Simulation summary

At the MACE-MPA-0 (machine-learned potential) level, YZrPt2 (Amm2) shows an average volume per atom of 20.9 A^3/atom. In experiments on Ni2 O4 Si1 (Fd-3m), the volume is 9.30 Å³/atom (296 K, diffraction). At the PBEsol level, Ni2 O4 Si1 (Fd-3m) shows an average volume per atom of 9.2 A^3/atom. At the LDA level, O8 W1 Zr3 (P-4m2) shows an average volume per atom of 10.4 A^3/atom. At the PBE level, Cd3 O4 Zn1 (Pm-3m) shows an average volume per atom of 12.9 A^3/atom. At the PBEsol level, Co4 Ge3 Hf1 Si1 Zr1 (Amm2) shows an average volume per atom of 13.9 A^3/atom. Experimentally, AlTaO4 (C2/m) has a volume of 11.73 Å³/atom (diffraction). According to MACE-MPA-0 (machine-learned potential), AlTaO4 (I-4m2) has an average volume per atom of 11.8 A^3/atom. As measured, TiO2 (P42/mnm) has a volume of 10.41 Å³/atom (diffraction). At the PBE level, pyrite-type TiO2 (Pa-3) shows an average volume per atom of 9.8 A^3/atom. At the PBE level, AgInSn (Cm) shows an average volume per atom of 23.7 A^3/atom. According to PBEsol, Hf2 N5 Ti2 Zr1 (I4/mmm) has an average volume per atom of 10.8 A^3/atom. At the PET-OMat-S (machine-learned potential) level, As8 B5 Sc3 (Pm) shows an average volume per atom of 17.3 A^3/atom. As measured, Mo (Im-3m) has a volume of 15.59 Å³/atom (diffraction). At the EAM (force field) level, Mo (R-3m) shows an average volume per atom of 15.6 A^3/atom. At the PET-OMat-S (machine-learned potential) level, Ag3 Ti1 (Pm-3m) shows an average volume per atom of 18.1 A^3/atom. In experiments on As2 Pd1 (Pa-3), the volume is 17.87 Å³/atom (diffraction). At the PBEsol level, As2 Pd1 (C2/c) shows an average volume per atom of 19.5 A^3/atom. According to r²SCAN, SiGe5 (I-4m2) has an average volume per atom of 22.3 A^3/atom. When O3 Pb1 Zr1 (Pbam) is measured, the volume is 14.27 Å³/atom (100 K, diffraction). At the r²SCAN level, O3 Pb1 Zr1 (P4mm) shows an average volume per atom of 14.6 A^3/atom. At the PET-OMat-S (machine-learned potential) level, C5 Nb1 Ta2 V2 (Immm) shows an average volume per atom of 10.5 A^3/atom. According to PET-OMat-S (machine-learned potential), Hf3P2SeS2 (Amm2) has an average volume per atom of 20.0 A^3/atom. At the PBEsol level, Ge1 Hf1 N8 Si4 (Pm) shows an average volume per atom of 11.8 A^3/atom. According to PBEsol, Nb6 Pb1 Sn1 (Pm-3) has an average volume per atom of 18.4 A^3/atom. According to SevenNet-0 (machine-learned potential), Ta2 Ti1 (P-3m1) has an average volume per atom of 17.9 A^3/atom. According to MACE-MPA-0 (machine-learned potential), Hf1 O4 Ti1 (C2/m) has an average volume per atom of 13.0 A^3/atom. At the PBEsol level, C2 Nb2 Si3 Ta3 (Imm2) shows an average volume per atom of 14.3 A^3/atom. Experimentally, OsSb2 (Pnnm) has a volume of 21.26 Å³/atom (diffraction). At the PBEsol level, marcasite-type OsSb2 shows an average volume per atom of 21.3 A^3/atom. At the PBE level, S2 Se2 Ta1 Tl3 (Fmm2) shows an average volume per atom of 31.5 A^3/atom. According to r²SCAN, Ta3 Ti1 (Fm-3m) has an average volume per atom of 17.8 A^3/atom. According to PET-MAD-S 1.6 (machine-learned potential), Ge1 O4 Si1 (Cmmm) has an average volume per atom of 8.5 A^3/atom. According to PBE, Cl4 Ge1 Pb1 (C2/m) has an average volume per atom of 26.7 A^3/atom. According to PBE, Ga5 N2 P1 Sb2 (Cm) has an average volume per atom of 19.6 A^3/atom. At the PBE level, Bi1 Ni6 Sb5 (R32) shows an average volume per atom of 18.2 A^3/atom. According to rev-vdW-DF2, Hf1 Pt3 Se4 Te4 (P3m1) has an average volume per atom of 24.3 A^3/atom. In the lab, MgTiO3 (R-3) shows a volume of 10.26 Å³/atom (diffraction). According to rigid-ion Morse (force field), geikielite (MgTiO3) has an average volume per atom of 10.6 A^3/atom. According to PBE, Hf1 O6 Pb2 Ti1 (I4mm) has an average volume per atom of 13.7 A^3/atom.